DFT results

## monoclinic O2W
r2SCAN+D4 results
mean atomic volume: 11.0 Å^3/atom
observed: volume = 11.09 Å³/atom (diffraction)

## SSiZr (No. 129)
revPBE+D3 results
remark: without LO-TO splitting
highest-frequency Γ mode without LO–TO splitting: 384 cm⁻¹
observed: highest zone-centre phonon = 347 cm⁻¹ (tetragonal PbFCl-type, single crystal, 300 K, Raman spectroscopy)

## sphalerite (SZn)
optB86b-vdW results
heat of formation: -0.85 eV atom⁻¹
observed: formation enthalpy = -205 kJ/mol (zincblende, 298 K)

## KS4SiYb (No. 4)
revPBE results
calculated band gap Eg: 0.06 eV
observed: KS4SiYb (monoclinic): band gap = 2.34 eV (single crystal)

## 1T-ZrS2 (P-3m1)
r2SCAN+rVV10 results
lattice parameter along the a axis: 3.674 Å
lattice parameter c: 5.860 Å
observed: a = 3.662 Å (hexagonal)

## monteponite (CdO)
AM05 results
mean atomic volume: 12.9 Å^3/atom
observed: volume = 12.94 Å³/atom (diffraction)

## chromium arsenide CrAs (No. 62)
BEEF-vdW results
C33: 125 GPa
C44: 44.7 GPa
C66: 94.3 GPa

## B2 LaMg (No. 221)
r2SCAN+rVV10 results
heat of formation: -0.12 eV atom⁻¹
observed: formation enthalpy = -4.3 kcal/mol (298 K)

## NdO4P (No. 14)
r2SCAN results
high-frequency relative permittivity: 3.31

## Heusler Ru2SnTi
PET-MAD (a learned potential that was trained on r2SCAN), at its own relaxed structure and not DFT's results
heat of formation: -0.66 eV atom⁻¹

## Pb4Ga4GeS12 (P-421c)
r2SCAN0 results
calculated band gap Eg: 4.09 eV
observed: band gap = 2.28 eV (optical absorption edge)

## full-Heusler Co2FeGa
rev-vdW-DF2 results
magnetization M: 1.25 μB/atom
observed: saturation moment per atom = 1.292 μB

## ytterbium arsenide YbAs (No. 225)
revPBE results
lattice parameter along the a axis: 5.863 Å
observed: a = 5.698 Å (NaCl type)

## B3Ca5FO9 (No. 8)
r2SCAN+D3 results
lattice parameter along the a axis: 8.097 Å
b-axis lattice constant: 15.979 Å
lattice parameter c: 3.518 Å
β: 100.76 degrees
observed: a = 8.129, b = 16.051, c = 3.539 Å (diffraction structure determination, on the paper's own axes)

## cubic perovskite CaF3Rb
RPBE results
C33: 80.3 GPa
C44: 19.7 GPa
C66: 19.7 GPa

## Mn-Ga compound MnGa4 (No. 229)
vdW-DF-cx results
heat of formation: -0.18 eV atom⁻¹